Computed values

## PdNiO2 [No. 166], (0001) plane strained biaxially by -1%
r2SCAN results
remark: without LO-TO splitting
highest-frequency Γ mode without LO–TO splitting: 628 cm-1

## Ni2CuAl [No. 123]
r2SCAN results
remark: without LO-TO splitting
highest-frequency Γ mode without LO–TO splitting: 331 cm-1

## LuSbI6 [C2]
r2SCAN+D3(BJ) results
remark: without LO-TO splitting
highest-frequency Γ mode without LO–TO splitting: 161 cm-1

## KTaO3 [Pm-3m]
r2SCAN results
remark: without LO-TO splitting
highest-frequency Γ mode without LO–TO splitting: 531 cm-1
expt.: highest zone-centre phonon = 546 cm⁻¹ (single crystal, 300 K, hyper-Raman scattering)

## KInSe [Cmcm]
HSE06 results
remark: without LO-TO splitting
highest-frequency Γ mode without LO–TO splitting: 189 cm-1

## ordered PbS0.5Se0.5 [No. 141]
AM05 results
remark: without LO-TO splitting
highest-frequency Γ mode without LO–TO splitting: 179 cm-1

## MgAl2HfO6 [No. 146]
SevenNet-l3i5 (machine-learned potential) results
remark: without LO-TO splitting
highest-frequency Γ mode without LO–TO splitting: 680 cm-1

## β-Ga2O3 [C2/m], +2% biaxial strain in the (001) plane, other dimensions held
r2SCAN results
remark: without LO-TO splitting
highest-frequency Γ mode without LO–TO splitting: 733 cm-1
expt.: unstrained Ga2O3 (β, C2/m): highest zone-centre phonon = 766.7 cm⁻¹ (298 K, Ag(10), highest Raman-active mode)

## ZrTe2 [No. 166], at 4.5 GPa
LDA results
remark: without LO-TO splitting
highest-frequency Γ mode without LO–TO splitting: 238 cm-1

## BaCu2GeS3Se [No. 1]
r2SCAN results
remark: without LO-TO splitting
highest-frequency Γ mode without LO–TO splitting: 383 cm-1

## Na2AgAsSe4 [No. 82]
PBEsol results
remark: without LO-TO splitting
highest-frequency Γ mode without LO–TO splitting: 271 cm-1

## CaInSCl [No. 160]
optPBE-vdW results
remark: without LO-TO splitting
highest-frequency Γ mode without LO–TO splitting: 254 cm-1